{"compound": "Na4UO5", "space_group": "No. 87", "system": "+0.75% [001] uniaxial strain", "method": "r2SCAN0", "computed smallest direct gap [eV]": 5.119}
{"compound": "3R-calcium disilicide", "measured": "a = 3.825, c = 15.882 Å (3-layer polytype, powder X-ray diffraction); CaSi2 (C12, R-3m): density 2.5 g/cm³", "method": "r2SCAN meta-GGA", "density [g/cm³]": 2.374, "mean distance to the nearest neighbour [Å]": 2.640, "lattice constant a [Å]": 3.837, "lattice constant c [Å]": 15.84, "mean distance from the Si site to its 7 nearest neighbours [Å]": 2.806}
{"compound": "RhGeS", "space_group": "P21/c", "method": "HSE06 hybrid DFT", "computed smallest direct gap [eV]": 0.758}
{"compound": "Ba2CeSnO6", "space_group": "No. 225", "method": "MGGAC", "remark": "doubtful", "hole mass (harmonic mean over directions) [m_e]": 1.623}
{"compound": "FeAg2Al3Ga3", "space_group": "No. 189", "method": "r2SCAN meta-GGA", "formation energy [eV per atom]": 0.1}
{"compound": "Mn6InGa3Al2", "space_group": "Cm", "method": "DFT-LDA", "net magnetic moment [μB per atom]": 1.2}
{"compound": "Ga2AlP3", "space_group": "No. 8", "system": "pressure: 3 GPa", "method": "r2SCAN meta-GGA", "hole mass (harmonic mean over directions) [m_e]": 0.341}
{"compound": "AuCu", "space_group": "No. 221", "system": "in the PdCu lattice", "method": "EAM (force field)", "elastic constant C11 [GPa]": 159.9, "elastic constant C12 [GPa]": 160.1, "elastic constant C44 [GPa]": 87.31}
{"compound": "In3Al2P2Sb3", "space_group": "No. 160", "system": "-1.2% [1-100] uniaxial strain", "method": "r2SCAN meta-GGA", "lattice constant a [Å]": 4.312, "lattice constant c [Å]": 53.27, "density [g/cm³]": 4.757, "mean distance to the nearest neighbour [Å]": 2.582, "shortest distance from Al to its first shell of neighbours [Å]": 2.361, "longest distance from Al to its first shell of neighbours [Å]": 2.663}
{"compound": "SnTe (tin monotelluride)", "space_group": "No. 194", "system": "starting prototype: wurtzite", "method": "DFT-LDA", "median energy of the optical transitions [eV]": 1.497}
{"compound": "Cu2CoS3", "space_group": "No. 59", "method": "DFT (PBEsol)", "formation energy [eV per atom]": -0.2}
{"compound": "BaB2F8", "space_group": "No. 164", "method": "DFT-LDA", "computed smallest direct gap [eV]": 7.543}